D019 Ti3In in P63/mmc / OFR2 / volume 17.7 Å³/atom
LaAuPdIn in R3m / DFT (PBEsol) / elastic Debye temperature 194.2 K
VTaO₄ in I4₁md / r2SCAN+rVV10 / volume 11.0 Å³/atom
CsK₂ScP₂O₈ in P-3m1 / hybrid DFT (HSE06) / volume 14.9 Å³/atom [measured: volume = 14.72 Å³/atom (293 K, diffraction)]